First-principles data

Within r2SCAN+rVV10, a sheet of WOF3 (space group Cmcm) (1 layer) is found to have a N(E) within ~0.2 eV of E_F of 0.753 states/eV per atom. monoclinic Y2O3 was studied in SevenNet-l3i5 (machine-learned potential), where its mean atomic volume equals 14.2 A^3/atom. Measurements on Y2O3 (Ia-3) find a volume of 14.87 Å³/atom (diffraction). Sr2ZnO3 (space group C2/c, monoclinic) was studied in r2SCAN+D3(BJ), where its average high-frequency dielectric constant equals 3.701 and its long-wavelength refractive index n_∞ averaged over polarisation directions equals 1.924. Within DFT (r2SCAN), Cd at the Rh position in B2 RhIn (1 out of 16) is found to have a substitutional energy of 2.11 eV. NbW2Al (space group Immm, orthorhombic) was studied in DFT-PBEsol, where its mean atomic volume equals 15.8 A^3/atom. Within hybrid DFT (HSE06), Li2IrSi3(10-10) (space group P63/mmc, hexagonal) (film thickness 8.6 Å) is found to have an E_vac − E_F of 3.91 eV. Within BLYP, Hf4Pd(110) (space group I4/mmm, tetragonal) (film thickness 6.8 Å) is found to have a calculated bandgap energy of 0.00 eV. A 2D sheet of TaWReS6 (space group Cm, monoclinic) (2 layers thick) was studied in r2SCAN+D3(BJ), where its energy of cleavage equals 0.47 J m⁻². The (110) surface of MnPd2Sn (space group Fm-3m) (6.7 Å film) was studied in DFT (r2SCAN), where its magnetic moment equals 1.17 μB per atom. Within DFT (r2SCAN), Cd at the Mg position in Mg2ScNi9 (space group R-3m, rhombohedral) (1 out of 6) is found to have a substitutional energy of 0.55 eV. Within r2SCAN+rVV10, Ni at the Cu position in LiCuIn2S4 (space group I-4, tetragonal) (1 out of 4) is found to have a net spin magnetisation per cell of 1 μ_B and a maximum atom-resolved spin moment of 0.900 μ_B. Pt2CuIn4(10-11) (space group R-3m, rhombohedral) (film thickness 3.7 Å) was studied in HSEsol, where its calculated bandgap energy equals 0.00 eV. Y2Sc4InGaC2 (space group I4/mmm) was studied in vdW-DF2, where its highest Γ-point phonon frequency of the simulation cell equals 500.3 cm-1, its VRH Poisson's ratio equals 0.191, its polycrystalline longitudinal elastic wave velocity v_l equals 6.156 km s⁻¹, its transverse sound velocity v_t of the polycrystalline aggregate equals 3.804 km s⁻¹ and its elastic-constant Debye temperature T_D equals 452.9 K. Within DFT-PBEsol, Co substituting for Ag in AgAlS2 (space group P3m1) (25% Co) is found to have a net spin magnetisation per cell of 2 μ_B and a maximum atom-resolved spin moment of 1.703 μ_B. V5MnRu4(101) (space group P4/mmm, tetragonal) (film thickness 11.5 Å) was studied in DFT-PBEsol, where its E_vac − E_F equals 4.07 eV. MgHfIr2(110) (space group Fm-3m, cubic) (film thickness 6.7 Å) was studied in DFT (r2SCAN), where its avg. NN distance r_NN equals 2.683 Å, its height difference between the highest and lowest nuclei in the film equals 5.149 Å and its separation of the closest pair of atoms equals 2.649 Å.